Computed values

SrPtZn (space group P63/mmc) by SevenNet-l3i5 (machine-learned potential) (remark: without LO-TO splitting) -> top optical phonon 164 cm⁻¹
Zr$_4$CoPd (space group P4/mmm, No. 123) by PBEsol+SOC -> density of states within about 0.2 eV of the Fermi level 0.909 states/eV per atom, largest spin moment on one atom 0.759 μB, largest orbital moment on one atom, in size 0.041 μB
Ga2AlBi3 (space group Pmm2) by LDA (remark: doubtful: it includes the strain energy of another functional's geometry) -> energy of formation 0.07 eV per atom
InGaAs2 (space group Pmn21) by r2SCAN (remark: without LO-TO splitting) -> top optical phonon 251 cm⁻¹
MgRuRhSi (space group F$\bar{4}$3m, No. 216) by HSE06 -> density of states within about 0.2 eV of the Fermi level 0.216 states/eV per atom, mean Fermi velocity 10.42 10⁵ m/s
Si (space group Ia-3), -1.5% uniaxial strain along [001] by PBEsol -> volume 17.8 Å³ per atom [lab value: unstrained Si (Ia-3): volume 18.26 Å³/atom (diffraction)]
SrYO$_4$ (space group Cm, No. 8) by MACE-MPA-0 (machine-learned potential) -> lowest optical phonon at the zone centre (negative if imaginary) 98.95 cm⁻¹
LaCo$_2$PbSi (space group I4mm, No. 107) by HSE06 -> lowest optical phonon at the zone centre (negative if imaginary) 116.9 cm⁻¹
β-HgS, +2% equibiaxial strain in (001) by r2SCAN (remark: without LO-TO splitting) -> top optical phonon 160 cm⁻¹ [lab value: HgS (F-43m): highest zone-centre phonon 177 cm⁻¹ (film, optical spectra)]
MoRh$_2$Al (space group P4/mmm, No. 123) by r2SCAN+rVV10 -> density of states within about 0.2 eV of the Fermi level 0.340 states/eV per atom, mean Fermi velocity 5.734 10⁵ m/s
Sr$_2$PbSnO$_6$ (space group P2$_1$/c, No. 14) by MACE-MPA-0 (machine-learned potential) -> volume 14.5 Å³ per atom
ordered Al$_{0.2}$Sc$_{0.4}$Ga$_{0.4}$N (space group R$\bar{3}$m, No. 166) by PBEsol -> hole mass (harmonic mean over directions) 0.622 m_e, shear modulus (Hill average) 132.8 GPa, Young's modulus (Hill average) 333.1 GPa, elastic constant C11 448.9 GPa, elastic constant C12 132.6 GPa
calcium ferrite-type SrIn$_2$O$_4$, -2% equibiaxial strain in (010) by r2SCAN -> volume 12.9 Å³ per atom [lab value: unstrained SrIn2O4 (Pnma): volume 13.10 Å³/atom (diffraction)]
ordered TaTiGe$_{0.5}$Si$_{0.5}$ (space group P4mm, No. 99), shear strain of +0.75% between the [110] and [001] directions by PET-OMAD-S (machine-learned potential) (remark: without LO-TO splitting) -> top optical phonon 394 cm⁻¹
TaS (space group P$\bar{6}$m2, No. 187) by r2SCAN -> volume 15.4 Å³ per atom
W$_5$VN$_6$ (space group P$\bar{6}$m2, No. 187) by r2SCAN -> density of states within about 0.4 eV of the Fermi level 0.490 states/eV per atom
LaLuCo2Si2 (space group Imma), +2.4% uniaxial strain along [100] by r2SCAN -> volume 18.7 Å³ per atom
IrSe$_2$ (space group P4$_2$/mnm, No. 136) by HSE06 -> density of states within about 0.2 eV of the Fermi level 0.868 states/eV per atom
VAlO$_3$ (space group R$\bar{3}$, No. 148) by MS-B86bl -> largest spin moment on one atom 1.859 μB
In2AlGaPAs3 (space group Cm) by HSE06 -> calculated band gap 1.29 eV
Rh$_3$Al (space group P6$_3$/mmc, No. 194), fixed Rh$_3$In cell by HSE06 -> density of states within about 0.2 eV of the Fermi level 0.560 states/eV per atom
SrLa$_2$Al$_2$ (space group Cmmm, No. 65) by mBEEF -> volume 35.1 Å³ per atom
NaLi2BiI6 (space group R3) by WC -> energy of formation -1.15 eV per atom
CoPt3 (space group Pm-3m) by PBEsol -> lowest optical phonon at the zone centre (negative if imaginary) 121.1 cm⁻¹
Y$_3$LuB$_4$ (space group Cm, No. 8) by PET-OMAD-S (machine-learned potential) -> energy of formation -0.41 eV per atom
In3AlN4 (space group Pm) by r2SCAN+SOC -> volume 14.1 Å³ per atom
Mg$_6$RhIn$_2$ (space group P$\bar{6}$2m, No. 189) by HSE06 (remark: doubtful: it includes the strain energy of another functional's geometry) -> energy of formation -0.28 eV per atom
SnSi3 (space group P-3m1), +4.5% uniaxial strain along [0001], other dimensions held by MS0 -> energy relative to the unstrained cell 24.68 meV/atom, uniaxial stress, positive in tension 7.604 GPa
WTi$_2$Si$_6$ (space group C222, No. 21) by mBEEF -> density of states within about 0.2 eV of the Fermi level 0.258 states/eV per atom
BeHgS$_2$ (space group R3m, No. 160) by PBEsol -> lowest optical phonon at the zone centre (negative if imaginary) 56.90 cm⁻¹
CuNiZn$_2$ (space group P4/mmm, No. 123) by r2SCAN+rVV10 -> calculated band gap 0.00 eV
ZrSe$_2$ (space group R$\bar{3}$m, No. 166) by HSE06+D3(BJ) -> calculated band gap 0.67 eV [lab value: ZrSe2 (P-3m1): band gap 1.18 eV]